In4AlP3As2 [I-4m2] / DFT (PBEsol) / elastic constant C13: 51.17 GPa / elastic constant C33: 91.54 GPa / elastic constant C44: 42.69 GPa / ν (Hill average): 0.287 / HV (empirical estimate): 4.878 GPa / longitudinal wave speed cL in a polycrystal: 4.768 km s⁻¹
Ag7In [Fm-3m] / PET-OMat-S (machine-learned potential) / frequency of the lowest Γ-point optical mode (negative values denote imaginary frequencies): 58.78 cm^-1
NS2 [Im-3] / BEEF-vdW / bulk modulus K: 6 GPa
CaInZnSi2 [I-4m2] / HSE06 hybrid DFT / N(E) within ~0.2 eV of EF: 0.284 states/eV per atom
Y3Mn2In3 [P-62m] / r2SCAN meta-GGA / N(E) within ~0.2 eV of EF: 0.848 states/eV per atom / spin polarization near the Fermi level: -23.56 % / maximum spin magnetic moment on a single atom: 3.733 μ_B
NaLiZnS2 [P3m1], +1.5% biaxial strain parallel to (0001) / TASK / calculated minimum direct energy gap: 3.394 eV; vs experiment: unstrained NaLiZnS2 (alloy, P-3m1): band gap 3.41 eV (UV-Vis transmission)
FePt3 [I4/mmm], +0.75% biaxial strain parallel to (001) / HSE06 hybrid DFT (remark: doubtful) / atomic volume: 14.8 Å³/atom; vs experiment: unstrained FePt3 (Pm-3m): volume 14.42 Å³/atom (diffraction)
HfTiW2Si4 [Pmmm] / AM05 / N(E) within ~0.2 eV of EF: 0.551 states/eV per atom